Calculations on a nanosheet of ordered NbS1.5Te0.5 (uniaxial strain of -1.6% parallel to the shortest primitive vector) with DFT (r2SCAN) yield a transverse strain in the plane of 0.489 %.
With LDA (VWN), we obtain for ordered Si0.5Ge0.5 (#187) (+1.5% (10-10) biaxial strain) a calculated smallest direct gap of 0.466 eV.
With DFT-PBEsol, we obtain for CuZr (Cm) a density of states within about 0.2 eV of the Fermi level of 1.005 states/eV per atom.
With DFT (r2SCAN), we obtain for sphalerite zinc telluride a volume of 28.6 Å³ per atom. Measurements on ZnTe (F-43m) find a volume of 28.08 Å³/atom (diffraction).
Calculations on WLa2 (#139) with PET-MAD-S 1.6 (machine-learned potential) yield a volume of 27.9 Å³ per atom.
Calculations on MnBa2Se4 (#69) (uniaxially strained by -3% along [100]) with BEEF-vdW (remark: not the ground state; doubtful: the average over energy may be far from the value at the Fermi level itself, and can even change the other way) yield a density of states within about 0.4 eV of the Fermi level of 0.669 states/eV per atom.
Calculations on Nb7Cr3 (#12) with DFT (r2SCAN) yield a mean distance from the Cr site to its 8 nearest neighbours of 2.735 Å.
With r2SCAN+D3(BJ)-ATM, we obtain for YCu2Sn2 (P4/nmm) (+1% biaxial strain in the (001) plane) (remark: doubtful) a density of states within about 0.2 eV of the Fermi level of 0.288 states/eV per atom.
Calculations on NiNb2 (#69) with hybrid DFT (HSE06) yield a volume of 15.2 Å³ per atom.
With DFT-PBEsol, we obtain for NiMoNb2 (#225) a density of 9.249 g/cm³, a mean distance to the nearest neighbour of 2.708 Å, a lattice constant a of 6.253 Å and a mean distance from the Ni site to its 8 nearest neighbours of 2.708 Å.
Calculations on NiCo3Fe (#11) with MACE-MPA-0 (machine-learned potential) yield a bulk modulus of 174 GPa.
With HSE06+D3(BJ), we obtain for C22H12N2O2S (#2) (P = 2 GPa) (remark: doubtful) a mean electron mass of 3.76 electron masses.
With hybrid DFT (HSE06), we obtain for Lu2La2SiGeO (#65) (remark: doubtful: it includes the strain energy of another functional's geometry) an energy of formation of -1.48 eV per atom.
With PBEsol+D3(BJ), we obtain for Li2Ga2S3Te (C2) a calculated smallest direct gap of 2.536 eV.
Calculations on Cr2NaK3F12 (#115) with PBE+U yield a net moment of 0.22 μB per atom.
Calculations on Zn3Ni6V2Ta (#65) with BEEF-vdW yield a volume of 12.6 Å³ per atom.
With r2SCAN+D3(BJ), we obtain for TiW2S2Se2Te2 (#156) a net moment of 0.13 μB per atom.
Calculations on SrRh6Sn3As (P-6m2) with PET-OMAD-S (machine-learned potential) yield a volume of 17.4 Å³ per atom.
Calculations on KHBr2 (#140) (shear strain of +1.5% between the [001] and [100] directions) with DFT-PBEsol yield a mean electron mass of 0.34 electron masses.
With DFT-PBEsol, we obtain for ordered Cd0.5Zn0.5O (#59) a density of states within about 0.2 eV of the Fermi level of 0.129 states/eV per atom.
With DFT-PBEsol, we obtain for Ruddlesden-Popper strontium orthotitanate (uniaxially strained by +1.5% along [110]) a lattice constant a of 3.898 Å, a lattice constant c of 12.47 Å, a density of 5.030 g/cm³, a mean distance to the nearest neighbour of 2.101 Å, a shortest distance from Sr to its first shell of neighbours of 2.454 Å and a longest distance from Sr to its first shell of neighbours of 2.787 Å. In the lab, unstrained Sr2TiO4 (I4/mmm) shows a density of 4.7 g/cm³. In the lab, unstrained Sr2TiO4 (K2NiF4 type, I4/mmm) shows a = 3.886, c = 12.597 Å.
Calculations on MgBeSi2As4 (I-4) (-3% biaxial strain in the (001) plane, other dimensions held) with DFT-PBEsol yield a hole mass (harmonic mean over directions) of 0.252 m_e, an energy relative to the unstrained cell of 20.36 meV/atom and a mean in-plane stress, positive in tension of -5.427 GPa.
With DFT (r2SCAN), we obtain for ZrAu2K2Te4 (#21) a median energy of the optical transitions of 3.440 eV.
With MACE-MPA-0 (machine-learned potential), we obtain for Y5C (R-3m) a volume of 27.8 Å³ per atom.
With N12, we obtain for Fe2Pt2PdMn2Ni (C2/m) a calculated band gap of 0.00 eV.
Calculations on GeSe (germanium monoselenide) (#194) (+1.2% (10-10) biaxial strain) with DFT-PBEsol yield a density of states within about 0.2 eV of the Fermi level of 0.255 states/eV per atom, a mean Fermi velocity of 5.153 10⁵ m/s, an energy relative to the unstrained cell of 1.842 meV/atom and a mean in-plane stress, positive in tension of 1.245 GPa.
With MS0, we obtain for VMo2 (P-3m1) an energy of formation of -0.13 eV per atom.
With DFT (r2SCAN), we obtain for AlIn2AsSb2 (#22) (uniaxially strained by +2% along [001]) a longest distance from In to its first shell of neighbours of 3.166 Å and a mean transverse strain of -0.464 %.
With DFT-PBEsol, we obtain for V5Ni (P63/mmc) (+1.8% shear strain between [1-100] and [0001]) a density of states within about 0.4 eV of the Fermi level of 1.188 states/eV per atom, an energy relative to the unstrained cell of 0.916 meV/atom and a shear stress of 1.278 GPa.
Calculations on GeH3BCl5PPb (#11) (P = 1 GPa) with PBEsol+D3 yield a calculated smallest direct gap of 0.941 eV.
With HSE12s, we obtain for IrCu5 (R32) (-1.5% biaxial strain in the (10-10) plane) a volume of 12.3 Å³ per atom.
With hybrid DFT (HSE06), we obtain for CrTlF6 (#148) a shear modulus (Hill average) of 23.78 GPa, a Young's modulus (Hill average) of 52.59 GPa, an elastic constant C11 of 47.17 GPa, an elastic constant C12 of -9.51 GPa, an elastic constant C13 of 21.93 GPa and an elastic constant C33 of 69.33 GPa.